1. triclinic Cu2TlAlSeS3 (space group P1, triclinic): r2SCAN lattice constant a 5.519 Å, lattice constant b 5.521 Å, lattice constant c 6.743 Å, density 5.269 g/cm³, mean distance to the nearest neighbour 2.335 Å
2. Ca2Rh3Ni (space group R-3m): r2SCAN lattice constant a 5.308 Å, lattice constant c 12.47 Å, density 7.329 g/cm³, mean distance to the nearest neighbour 2.725 Å
3. rhombohedral Mg3N2 (trimagnesium dinitride) (space group R-3c, rhombohedral), under uniaxial strain of -1% in the [0001] direction: r2SCAN lattice constant a 5.388 Å, lattice constant c 14.11 Å, density 2.835 g/cm³, mean distance to the nearest neighbour 2.084 Å, shortest distance from Mg to its first shell of neighbours 2.084 Å, longest distance from Mg to its first shell of neighbours 2.192 Å [lab value: unstrained Mg3N2 (Ia-3): density 2.712 g/cm³ (298 K)]
4. 1T-titanium(IV) sulfide (space group P-3m1, trigonal), under uniaxial strain of -1% in the [11-20] direction: r2SCAN+D3(BJ) lattice constant a 3.400 Å, lattice constant c 5.708 Å, density 3.274 g/cm³, mean distance to the nearest neighbour 2.409 Å, shortest distance from Ti to its first shell of neighbours 2.409 Å, longest distance from Ti to its first shell of neighbours 2.418 Å [lab value: unstrained TiS2 (P-3m1): a = 3.41, c = 5.702 Å (298 K, powder X-ray diffraction); unstrained TiS2 (hexagonal, P-3m1): density 3.22 g/cm³]
5. Nb4Rh4Sn3Sb (space group P-43m), -1% biaxial strain in the (111) plane: r2SCAN lattice constant a 6.148 Å, density 9.014 g/cm³, mean distance to the nearest neighbour 2.648 Å, shortest distance from Sn to its first shell of neighbours 2.667 Å, longest distance from Sn to its first shell of neighbours 2.681 Å, strain normal to the (111) plane 0.995 %
6. cubic Nb6IrSn (space group Pm-3, cubic): r2SCAN lattice constant a 5.222 Å, density 10.13 g/cm³, mean distance to the nearest neighbour 2.627 Å
7. trigonal Co2Al2Si (space group P-3m1, trigonal), under uniaxial strain of -1% in the [0001] direction: r2SCAN lattice constant a 3.869 Å, lattice constant c 4.857 Å, density 5.274 g/cm³, mean distance to the nearest neighbour 2.360 Å, shortest distance from Al to its first shell of neighbours 2.401 Å, longest distance from Al to its first shell of neighbours 2.825 Å
8. Mg3S2Se (space group Immm): r2SCAN lattice constant a 3.733 Å, lattice constant b 5.291 Å, lattice constant c 11.21 Å, density 3.239 g/cm³, mean distance to the nearest neighbour 2.601 Å
9. tetragonal ScTiZr6Cu4 (space group I4mm, tetragonal), (001) biaxial strain, ε = +1.2%: r2SCAN lattice constant a 4.537 Å, lattice constant c 22.05 Å, density 6.545 g/cm³, mean distance to the nearest neighbour 2.820 Å, shortest distance from Sc to its first shell of neighbours 2.717 Å, longest distance from Sc to its first shell of neighbours 2.717 Å
10. cubic PdSn2 (space group Fm-3m, cubic): r2SCAN lattice constant a 6.481 Å, density 8.390 g/cm³, mean distance to the nearest neighbour 2.806 Å
11. orthorhombic Rb3ClBr2 (space group Immm, orthorhombic): r2SCAN lattice constant a 4.818 Å, lattice constant b 6.834 Å, lattice constant c 14.48 Å, density 3.147 g/cm³, mean distance to the nearest neighbour 3.376 Å, mean distance from Br to its 6 nearest neighbours 3.439 Å
12. CuCdAlS3 (space group Cm): r2SCAN lattice constant a 12.81 Å, lattice constant b 3.835 Å, lattice constant c 5.529 Å, density 4.046 g/cm³, mean distance to the nearest neighbour 2.301 Å, β of the conventional cell 115.4 °
13. tetragonal ThGeSe (space group I4/mmm, tetragonal): r2SCAN lattice constant a 4.061 Å, lattice constant c 17.64 Å, density 8.760 g/cm³, mean distance to the nearest neighbour 2.981 Å, mean distance from Ge to its 8 nearest neighbours 2.983 Å [lab value: ThGeSe (P4/nmm): density 8.75 g/cm³ (experimental density)]
14. rhombohedral KGaSbH (space group R3m, rhombohedral): r2SCAN lattice constant a 4.320 Å, lattice constant c 19.04 Å, density 3.749 g/cm³, mean distance to the nearest neighbour 2.167 Å, mean distance from Ga to its nearest neighbour 1.634 Å
15. Ga3Al2P2Sb3 (space group R3m): r2SCAN lattice constant a 4.150 Å, lattice constant c 50.91 Å, density 4.530 g/cm³, mean distance to the nearest neighbour 2.493 Å, shortest distance from P to its first shell of neighbours 2.373 Å, longest distance from P to its first shell of neighbours 2.490 Å
16. rhombohedral Al8As5Sb3 (space group R3m, rhombohedral): r2SCAN lattice constant a 4.147 Å, lattice constant c 81.43 Å, density 3.927 g/cm³, mean distance to the nearest neighbour 2.503 Å
17. Ba2Sb (space group I4/mmm), -0.5% uniaxial strain along [110]: r2SCAN lattice constant a 5.233 Å, lattice constant c 19.04 Å, density 5.049 g/cm³, mean distance to the nearest neighbour 3.578 Å, shortest distance from Ba to its first shell of neighbours 3.541 Å, longest distance from Ba to its first shell of neighbours 3.814 Å [lab value: unstrained Ba2Sb (La2Sb type, I4/mmm): a = 5.22, c = 18.46 Å (X-ray diffraction), density 5.23 g/cm³ (X-ray diffraction)]
18. Ag2GeS2Te (space group Cmc21): HSE06 lattice constant a 12.10 Å, lattice constant b 7.295 Å, lattice constant c 6.942 Å, density 5.203 g/cm³, mean distance to the nearest neighbour 2.386 Å, shortest distance from S to its first shell of neighbours 2.195 Å
19. monoclinic LaTaO4 (lanthanum orthotantalate) (space group P2/c, monoclinic): r2SCAN lattice constant a 5.321 Å, lattice constant b 5.718 Å, lattice constant c 5.484 Å, density 7.691 g/cm³, mean distance to the nearest neighbour 2.007 Å, β of the conventional cell 96.63 °
20. tetragonal CaCuO2 (space group P4/mmm, tetragonal), under uniaxial strain of +1.5% in the [110] direction: r2SCAN lattice constant a 3.854 Å, lattice constant c 3.159 Å, density 4.801 g/cm³, mean distance to the nearest neighbour 2.068 Å, shortest distance from O to its first shell of neighbours 1.927 Å, longest distance from O to its first shell of neighbours 1.927 Å [lab value: unstrained CaCuO2 (tetragonal, P4/mmm): a = 3.85, c = 3.16 Å]
21. hexagonal PdO2 (palladium(IV) oxide) (space group P63mc, hexagonal), (0001) biaxial strain, ε = +0.5%: r2SCAN+D3(BJ) lattice constant a 3.071 Å, lattice constant c 8.357 Å, density 6.734 g/cm³, mean distance to the nearest neighbour 2.016 Å, shortest distance from Pd to its first shell of neighbours 2.016 Å, longest distance from Pd to its first shell of neighbours 2.016 Å [lab value: unstrained PdO2 (rutile, P42/mnm): density 7.44 g/cm³ (powder, pycnometric)]
22. copper(II) molybdate-III, (010) biaxial strain, ε = -4.5%: r2SCAN (remark: not the ground state; doubtful: two programs disagree under PBEsol) lattice constant a 4.533 Å [lab value: CuMoO4 (P-1): a = 4.737, b = 4.872, c = 5.864 Å (crystal structure determination, on the paper's own axes)]
23. orthorhombic Ta3Mo5 (space group Amm2, orthorhombic): r2SCAN lattice constant a 3.196 Å, lattice constant b 12.78 Å, lattice constant c 6.426 Å, density 12.94 g/cm³, mean distance to the nearest neighbour 2.748 Å
24. WMo2STe3Se2 (space group Cm), -1.5% biaxial strain in the (001) plane: r2SCAN+rVV10 lattice constant a 17.28 Å, lattice constant b 3.344 Å, lattice constant c 7.269 Å, density 7.675 g/cm³, mean distance to the nearest neighbour 2.542 Å, shortest distance from Mo to its first shell of neighbours 2.396 Å
25. NaAlPH (space group P63mc): HSE06 lattice constant a 3.854 Å, lattice constant c 10.83 Å, density 1.954 g/cm³, mean distance to the nearest neighbour 2.023 Å
26. hexagonal LiVTe2 (space group P63/mmc, hexagonal), (0001) biaxial strain, ε = -1%: HSE06 lattice constant a 3.613 Å, lattice constant c 14.71 Å, density 6.256 g/cm³, mean distance to the nearest neighbour 2.728 Å, shortest distance from Te to its first shell of neighbours 2.672 Å, longest distance from Te to its first shell of neighbours 2.894 Å
27. monoclinic CdBr3 (space group C2, monoclinic): PBEsol lattice constant a 12.14 Å, lattice constant b 6.286 Å, density 4.094 g/cm³, mean distance to the nearest neighbour 2.578 Å, β of the conventional cell 123.3 °
28. BBr3 (space group P63/m), at 4 GPa: HSE06+D3 lattice constant a 6.046 Å, lattice constant c 6.224 Å, density 4.223 g/cm³, mean distance to the nearest neighbour 1.881 Å, shortest distance from B to its first shell of neighbours 1.881 Å, longest distance from B to its first shell of neighbours 1.881 Å [lab value: BBr3 (BCl3 type, P63/m) at ambient pressure: a = 6.406, c = 6.864 Å (90 K); BBr3 (hexagonal, P63/m) at ambient pressure: density 3.41 g/cm³ (calculated from crystal structure)]
29. MgCd2S2Te (space group P3m1), at 1.5 GPa: HSE06 lattice constant a 4.224 Å, lattice constant c 10.45 Å, density 4.532 g/cm³, mean distance to the nearest neighbour 2.558 Å, shortest distance from Te to its first shell of neighbours 2.735 Å, longest distance from Te to its first shell of neighbours 2.766 Å
30. CsRbTe (space group P4/nmm): r2SCAN lattice constant a 6.186 Å, lattice constant c 8.767 Å, density 3.425 g/cm³, mean distance to the nearest neighbour 3.769 Å, shortest distance from Rb to another atom 3.722 Å
31. Ag (elemental silver): r2SCAN lattice constant a 4.104 Å, density 10.36 g/cm³, mean distance to the nearest neighbour 2.902 Å, mean distance from Ag to its 12 nearest neighbours 2.902 Å [lab value: a = 4.09 Å (fcc), density 10.5 g/cm³ (bulk)]
32. Ba2BiSbO6 (space group C2/m), +1% uniaxial strain along [100]: r2SCAN lattice constant a 10.57 Å, lattice constant b 6.029 Å, lattice constant c 6.107 Å, density 7.378 g/cm³, mean distance to the nearest neighbour 2.180 Å, shortest distance from O to its first shell of neighbours 2.001 Å